Sc4Cr6RuGe6 (I4mm)
functional: PBE
net magnetization: 0.0 μB per atom

ScTeCl, isolated sheet, uniaxial strain εyy = +3.6%, y in-plane and ⊥ shortest lattice vector
functional: HSE06
ionization potential (IP): 7.5 eV

SnGeSiS6 (Cc), at 2 GPa
functional: PBE0@PBE
calculated smallest valence-to-conduction band gap at the same k-point: 3.483 eV

BaSrZr2O6 (P4/mmm), (110) biaxial strain, ε = -2.4%
functional: PBE
mean atomic volume: 14 Å³ per atom

TaNb5N6 (Pmm2), -2% [100] uniaxial strain
functional: PBE
unit cell dimension a: 2.894 Å
lattice constant b: 8.661 Å
lattice constant c: 5.150 Å
volumetric mass density: 9.384 g/cc
average nearest-neighbor distance: 2.218 Å
shortest Ta–neighbor distance in the first coordination shell: 2.215 Å

NiClI, isolated sheet, biaxial strain ε∥ = +0.5%
functional: LDA+U
net magnetization: 0.7 μB per atom

In4N3Cl3 (Cm)
functional: HSE06@PBE
remark: doubtful: the step to a band edge, which was taken from another method's bands, may not hold here
calculated smallest valence-to-conduction band gap at the same k-point: 0.571 eV

Ta2WMo2 (Fmmm)
functional: PET-OMAD-S (machine-learned potential)
mean atomic volume: 16 Å³ per atom

Sn7Si5 (P3m1), +1.2% [11-20] uniaxial strain
functional: GFN1-xTB (tight binding)
strain energy per atom: 0.324 meV/atom
uniaxial stress (tension positive): 0.494 GPa

CsAu3O2 (P-3m1)
functional: PBE
conduction-band effective mass: 1.42 m_e

zinc-blende AlAs (F-43m)
functional: GFN1-xTB (tight binding)
VRH shear modulus G: 27.47 GPa
Young's modulus (Voigt–Reuss–Hill average): 72.42 GPa
relative energy vs. the wurtzite polymorph: -0.05 meV/atom
Poisson's ratio (Hill): 0.318
empirical Vickers hardness estimate: 4.148 GPa
longitudinal sound velocity vl (polycrystalline): 5.141 km/s
experiment: shear modulus 44 GPa, Young's modulus 116 GPa, Poisson's ratio 0.3 (zincblende), microindentation hardness 5 GPa (sphalerite, 50 g load), longitudinal speed of sound 5.7 km/s (approximate, derived from GaAs/AlAs superlattice line frequencies with elastic model, along growth axis, Raman folded acoustic phonons)

MgZn3Se2Te2 (P3m1), (0001) biaxial strain, ε = +2.4%
functional: PBEsol
hole effective mass (harmonic mean over directions): 0.311 m_e
strain energy per atom: 8.614 meV/atom
mean in-plane normal stress in the tension-positive convention: 2.204 GPa

HfTiO4 (P21), +3% uniaxial strain along [001]
functional: PBE0
calculated band gap: 4.9 eV
experiment: HfTiO4 (orthorhombic, Pbcn): optical gap 3.42 eV (film, annealed, indirect allowed transition, XPS Hf:Ti 0.38:0.62, optical absorption)

GeSi2C2Sn (Imm2)
functional: MACE-MPA-0 (machine-learned potential)
remark: doubtful: it relaxed to a cell whose proportions differ from the given one's by over 8%
wavenumber of the lowest-lying optical phonon at the Brillouin zone centre (negative if imaginary): 76.26 cm^-1

Co3Pd (C2/m)
functional: PBEsol
average DOS within approximately ±0.2 eV of the Fermi level: 1.062 states/eV per atom
average Fermi velocity: 2.913 10⁵ m/s
spin polarization near the Fermi level: -73.15 %
largest local magnetic moment (spin contribution): 1.780 Bohr magnetons

WSe3 (P6/mmm)
functional: LDA
mean atomic volume: 32 Å³ per atom

CaZn5O6 (P31m)
functional: PBE
volumetric mass density: 4.863 g/cc
average nearest-neighbor distance: 2.015 Å
unit cell dimension a: 5.841 Å
lattice constant c: 5.351 Å
⟨dNN⟩ (Ca site, 4-fold coordination): 2.253 Å

L12 LuPd3
functional: PBEsol
remark: without LO-TO splitting
top zone-centre optical mode: 184 cm^-1

InYO3 (P3m1)
functional: PBEsol
conduction-band effective mass: 0.30 m_e

NaSbS2 (R-3m)
functional: PBEsol
wavenumber of the lowest-lying optical phonon at the Brillouin zone centre (negative if imaginary): 77.46 cm^-1

Ba2TiRuO6 (P4/mmm), +0.5% biaxial strain in the (100) plane
functional: rSCAN
remark: doubtful
net magnetization: 0.0 μB per atom

ordered PtS0.5Se1.5 (P2/m), -3% [010] uniaxial strain
functional: PBE+D3(BJ)
unit cell dimension a: 6.510 Å
lattice constant b: 3.608 Å
lattice constant c: 9.755 Å
volumetric mass density: 9.555 g/cc
average nearest-neighbor distance: 2.457 Å
shortest S–neighbor distance in the first coordination shell: 2.408 Å

MnFe2Pd4Pt5 (Pmm2)
functional: PBEsol
average DOS within approximately ±0.4 eV of the Fermi level: 0.918 states/eV per atom
spin polarization near the Fermi level: -26.79 %
largest local magnetic moment (spin contribution): 3.786 Bohr magnetons

KCdSb (P4/nmm), (001) biaxial strain, ε = +3%
functional: r2SCAN
wavenumber of the lowest-lying optical phonon at the Brillouin zone centre (negative if imaginary): 39.19 cm^-1

NaAgBr2 (P3m1)
functional: PBE
mean atomic volume: 26 Å³ per atom

BiI (P6_3/mmc)
functional: LDA
remark: doubtful: it includes the strain energy of another functional's geometry
ΔE relative to C2/m: 700.6 meV/atom

Pt2Mo-type VNi2 (Immm), -1% uniaxial strain along [100]
functional: PBEsol
mean atomic volume: 11 Å³ per atom
experiment: unstrained VNi2 (Immm): volume 11.57 Å³/atom (diffraction)

CaMg4Y (F-43m)
functional: PBE+U
mean atomic volume: 27 Å³ per atom

MoSiC2 (P-4m2), (001) biaxial strain, ε = +3%
functional: PET-OMAD-S (machine-learned potential)
strain energy per atom: 12.73 meV/atom
mean in-plane normal stress in the tension-positive convention: 5.804 GPa

ordered In0.2Ga0.8As (R3m)
functional: PBEsol
unit cell dimension a: 4.061 Å
lattice constant c: 49.87 Å
volumetric mass density: 5.373 g/cc
average nearest-neighbor distance: 2.464 Å
shortest In–neighbor distance in the first coordination shell: 2.561 Å
maximum distance from In to its first-shell neighbors: 2.626 Å

MgCdZnS3 (P3m1)
functional: PBEsol
calculated smallest valence-to-conduction band gap at the same k-point: 1.633 eV

L12 Ni3Ge (Pm-3m)
functional: PET-OMat-S (machine-learned potential)
wavenumber of the lowest-lying optical phonon at the Brillouin zone centre (negative if imaginary): 165.2 cm^-1